First-principles data

Within GAM, BGa2N3 in Imm2 is found to have a mean atomic volume of 9.8 Å³ per atom.

Within vdW-DF-cx, Ga5InSe3Te3 in Cm (+0.5% biaxial strain in the (001) plane) is found to have an electron effective mass m* of 0.26 m_e.

Within PBEsol, CuO2Sm in R-3m is found to have a ΔEf of -2.19 eV/atom.

Nb3O8V in Pmmm was studied in PBEsol, where its density of electronic states g(E) within roughly 0.4 eV on either side of the Fermi level equals 0.502 states/eV per atom, its near-EF spin polarization equals 38.72 % and its highest spin magnetic moment among all atomic sites equals 1.630 Bohr magnetons.

Within MACE-MPA-0 (machine-learned potential), MgVGaO4 in Imma is found to have a mean atomic volume of 10.8 Å³ per atom.

Within HSE06, Al5NiPdSr in Imm2 is found to have a lowest optical phonon frequency at Γ (imaginary shown as negative) of 84.96 1/cm.

Within BEEF-vdW, C7Si4Ti3 in R3m is found to have an energy at which optical absorption first reaches 10 per micrometre of 1.340 eV, a 589 nm reflectivity of 36.56 %, a 589 nm refractive index of 3.865, an extinction coefficient k at 589 nm of 0.838, a 193 nm refractive index of 2.546 and an extinction coefficient k at 193 nm of 2.040.

GaAl3AsSb3 in P3m1 was studied in PET-OMat-S (machine-learned potential), where its mean atomic volume equals 28.7 Å³ per atom.

GaGd4Hg2Pt in Pmmm was studied in PBEsol, where its mean atomic volume equals 23.4 Å³ per atom.

O2Si in P212121 (+2% biaxial strain in the (010) plane, other dimensions held) was studied in BEEF-vdW, where its electron effective mass m* equals 0.56 m_e. Experiment gives O2Si (amorphous) an electron mass of 0.5 m_e (film, tunnelling effective mass, thermally grown thin oxide, Fowler-Nordheim tunnelling).

CuInSe2 in R-3m (+3% biaxial strain in the (0001) plane) was studied in r²SCAN, where its mean atomic volume equals 20.9 Å³ per atom. Experimentally, unstrained CuInSe2 (I-42d) has a volume of 24.26 Å³/atom (diffraction).

Within ωB97X, C2H12B2N2 in P21/c (at 4 GPa) is found to have a calculated Eg of 12.66 eV.

Within MACE-MPA-0 (machine-learned potential), Al2Ir2MnNiZr2 in P-4m2 is found to have a mean atomic volume of 15.6 Å³ per atom.

Au12Pb3Sb in Fmm2 was studied in SevenNet-l3i5 (machine-learned potential), where its mean atomic volume equals 21.9 Å³ per atom.

Within PET-OMat-S (machine-learned potential), Fe7Ir3Ni3Pd in P4mm (remark: without LO-TO splitting) is found to have a highest optical phonon frequency at Γ of 289 1/cm.

Mn3Sn2 in Pnma (-0.75% biaxial strain in the (001) plane) was studied in HSE06, where its density of electronic states g(E) within roughly 0.4 eV on either side of the Fermi level equals 0.353 states/eV per atom, its near-EF spin polarization equals -11.23 % and its highest spin magnetic moment among all atomic sites equals 4.348 Bohr magnetons. Measurements on unstrained Mn3Sn2 (Pnma) find an ordered moment of 2.3 μB (powder, for Mn, neutron diffraction at low temperature).

Rb3TaCO8 in Cm was studied in SCAN (remark: doubtful: it includes the strain energy of another functional's geometry), where its ΔEf equals -1.94 eV/atom.

Within PET-MAD-S 1.6 (machine-learned potential), Pt6TiZn in P4/mmm is found to have a shear modulus (VRH average) of 81.82 GPa, a VRH-averaged elastic modulus E of 214.9 GPa, a C11 of 279.0 GPa, a C12 of 145.8 GPa, a C13 of 148.7 GPa and a C33 of 282.3 GPa.

C4H5NO4S in P-1 (+4.5% biaxial strain in the (001) plane) was studied in B3LYP, where its calculated minimum direct band gap equals 5.392 eV.

Within HSE06, MoTe4V in P-3m1 (+1% biaxial strain in the (0001) plane) is found to have a magnetic moment of 0.17 μB/atom.

Within PBEsol, In5Lu3 in Cmmm (on the lattice of Sc3In5) is found to have a density of electronic states g(E) within roughly 0.2 eV on either side of the Fermi level of 0.457 states/eV per atom, a shear modulus (VRH average) of 44.95 GPa, a VRH-averaged elastic modulus E of 115.7 GPa, a νH of 0.287, a longitudinal acoustic velocity (polycrystalline average) of 3.795 km/s and a vt (polycrystal) of 2.075 km/s.

A15 Nb3Sn in Pm-3n (-3% biaxial strain in the (110) plane) was studied in PBEsol, where its mean atomic volume equals 17.7 Å³ per atom. Measurements on unstrained Nb3Sn (Pm-3n) find a volume of 18.64 Å³/atom (diffraction).

Within PET-MAD-S 1.6 (machine-learned potential), AgPd2Zn in P4/mmm (started as Cmmm) is found to have a Debye temperature from elastic constants of 239.0 K.

Mn4PtPdNi2 in Cmmm (at 10 GPa) was studied in PBEsol, where its density of electronic states g(E) within roughly 0.2 eV on either side of the Fermi level equals 1.321 states/eV per atom, its near-EF spin polarization equals 36.99 %, its shear modulus (VRH average) equals 136.2 GPa, its VRH-averaged elastic modulus E equals 348.6 GPa, its highest spin magnetic moment among all atomic sites equals 1.627 Bohr magnetons and its νH equals 0.280.